SrZrSb in I4/mmm by revTPSS => average DOS within approximately ±0.2 eV of the Fermi level 0.983 states/eV per atom
InRh2Si in P4/mmm by PBEsol (remark: without LO-TO splitting) => highest Γ-point phonon frequency 365 cm^-1
TiRuWN3 in P-6 by PBEsol => volume 10 Å3/atom
SrAg2Y in Fm-3m by WC => formation enthalpy -0.3 eV per atom
double perovskite Ba2FeWO6 in Fm-3m, cubic by AM05 => average DOS within approximately ±0.2 eV of the Fermi level 0.240 states/eV per atom, spin polarization around the Fermi energy -100 %, highest spin moment of any atom 3.647 μ_B [experiment: Ba2FeWO6 (I4/m): ordered moment 3.49 μB (for Fe, 10 K, neutron powder diffraction)]
B2 cobalt monoaluminide, shear strain of +1.5% between the [001] and [110] directions by HSE06 (remark: without LO-TO splitting) => highest Γ-point phonon frequency 353 cm^-1
monoclinic Ga4TeSeS2 in Cm, monoclinic, ε_biax = +2% in the (100) plane by r2SCAN+D3(BJ) => strain energy per atom 7.023 meV atom⁻¹, average in-plane normal stress (+ tensile, − compressive) 2.183 GPa
hexagonal iron monogermanide in P6/mmm, hexagonal, under uniaxial strain of -2.4% in the [1-100] direction by PBEsol+DMFT => largest long-lived d-shell local moment in the paramagnetic state 1.411 μ_B, maximum instantaneous local moment of a d shell 2.094 μ_B
hexagonal WMo2Se2Te4 in P-6m2, hexagonal, ε_biax = -1.5% in the (0001) plane by r2SCAN+rVV10 => volume 24 Å3/atom
tetragonal LiZrIn6 in P4/mmm, tetragonal by HSE06 (remark: doubtful: it includes the strain energy of another functional's geometry) => formation enthalpy -0.2 eV per atom
trigonal LiTlMoF6 in P312, trigonal by PBEsol+SOC => average DOS within approximately ±0.2 eV of the Fermi level 0.759 states/eV per atom, highest spin moment of any atom 1.669 μ_B, largest magnitude of the atomic orbital moment μ_L 0.268 μ_B
NbTaSi2C4 in P3m1 by PBEsol => volume 12 Å3/atom
cubic Dy2CuAu in Fm-3m, cubic by PET-OMat-S (machine-learned potential) => polycrystalline shear modulus in the Voigt-Reuss-Hill approximation 27.75 GPa, Hill-averaged Young's modulus 74.32 GPa, elastic tensor component C11 106.7 GPa, elastic tensor component C12 62.14 GPa, elastic tensor component C44 32.14 GPa, Poisson's ratio (Hill) 0.339
tetragonal VFePt2 in P4/mmm, tetragonal by MS0 (remark: doubtful: it includes the strain energy of another functional's geometry) => formation enthalpy -0.6 eV per atom
rhombohedral GaAl3P3Sb in R3m, rhombohedral by r2SCAN+D3(BJ) => formation enthalpy -0.5 eV per atom
tetragonal Hf2Ta2C3 in I4/mmm, tetragonal by AM05 (remark: doubtful: it includes the strain energy of another functional's geometry) => formation enthalpy -0.7 eV per atom